Ga1 In2 P3 [P3m1] by HSEsol -> calculated band gap Eg 1.29 eV
Ga1 In3 N4 [P3m1], +3.6% biaxial strain in the (10-10) plane by DFT-PBEsol -> calculated band gap Eg 0.00 eV
Mg6GaSb [P-6m2], on the lattice of In6GaSb by DFT-PBE -> calculated band gap Eg 0.00 eV
Ge1 Mg1 Na2 O4 [Pmm2], on the lattice of Na2CdGeO4 by DFT-PBEsol (remark: doubtful: the gap is so narrow that the bands may be crossed or inverted) -> calculated band gap Eg 0.07 eV
galena (PbS) by GW (G₀W₀@PBE) -> calculated band gap Eg 0.76 eV; vs observed: band gap 0.4 eV (298 K)
F5 Li4 Na1 [I4/mmm], +3.38% shear strain between [001] and [100] by HSE06+D3(BJ) -> calculated band gap Eg 10.21 eV
Ga1 In2 N3 [Cm] by PBE0@PBE -> calculated band gap Eg 1.75 eV
Ge1 O6 Si2 [C2], -0.8% uniaxial strain along [001] by PBE0 -> calculated band gap Eg 7.25 eV
Fe12Pt3Pd [I4/mmm], +2% uniaxial strain along [001] by AM05 -> calculated band gap Eg 0.00 eV
Ca1 Pb1 Te2 [P4/mmm] by HSE06@PBE -> calculated band gap Eg 1.43 eV
O4 Si1 Ti1 [P2₁], on the lattice of SiGeO4 by DFT-PBEsol -> calculated band gap Eg 4.29 eV
SnGe3Te4 [Cm], -1.5% biaxial strain in the (001) plane by DFT-PBEsol (remark: doubtful: this method may have relaxed the cell to another structure than the given one) -> calculated band gap Eg 0.23 eV
BaPbTi2O6 [Fm-3m] by SCAN -> calculated band gap Eg 2.16 eV
B2 CoGa by vdW-DF -> calculated band gap Eg 0.00 eV
As5 Ga1 In4 [R3m] by DFT-PBEsol -> calculated band gap Eg 0.00 eV; vs observed: In0.8Ga0.2As (alloy, zinc blende, F-43m): band gap 0.56 eV (film, 77 K, photoluminescence)
Ag5 In3 Sn4 [Pmm2] by DFT-PBEsol -> calculated band gap Eg 0.00 eV
CuIn [P-6m2] by DFT-PBE -> calculated band gap Eg 0.00 eV
S4 Ta1 W1, two-dimensional crystal by WC -> calculated band gap Eg 0.00 eV
Cd6 S1 Se2 Te3 [Cm], -2.25% biaxial strain in the (001) plane by HSE06@PBE -> calculated band gap Eg 0.90 eV
N4 O1 S1 Ti4 [Cm], +2.25% shear strain between [001] and [010] by DFT-PBE -> calculated band gap Eg 1.83 eV
Ge1 N4 Si1 Zn2 [Pc] by HSE06@PBE -> calculated band gap Eg 3.87 eV
Al2 W1 [I4/mmm] by DFT-r2SCAN -> calculated band gap Eg 0.00 eV
Mo1 Pt4 Si6 Zr1 [Pm], -1.5% uniaxial strain along [001] by DFT-PBEsol -> calculated band gap Eg 0.00 eV
Ge2 Hf1 O8 Zr1 [I4̄], -3% biaxial strain in the (001) plane by DFT-PBE -> calculated band gap Eg 4.21 eV
rhombohedral SbI₃ [R3̄], -0.5% biaxial strain in the (0001) plane by PBE+D3(BJ) -> calculated band gap Eg 2.02 eV; vs observed: unstrained SbI3 (R-3): band gap 2.2 eV
Pt2 S6 Sn1 [P3̄1m], +1% biaxial strain in the (0001) plane by HSE06@PBE -> calculated band gap Eg 1.32 eV
ScAlO3 [R32] by HSEsol -> calculated band gap Eg 6.23 eV
RbCl [Fm-3m], on the lattice of KCl by DFT (LDA) -> calculated band gap Eg 5.06 eV; vs observed: unstrained RbCl (Fm-3m): band gap 8.29 eV
Al2 Hf1 O6 Sr1 [P4/mmm] by TPSS -> calculated band gap Eg 2.21 eV
L12 Fe3Pt [Pm-3m], +1% uniaxial strain along [001] by DFT (LDA) -> calculated band gap Eg 0.00 eV
Ag1 In1 O6 Ti2 [I4̄2m] by DFT-PBEsol -> calculated band gap Eg 1.00 eV
S1 Te2 V2 [P3m1], -3.6% biaxial strain in the (0001) plane by DFT-PBE -> calculated band gap Eg 0.00 eV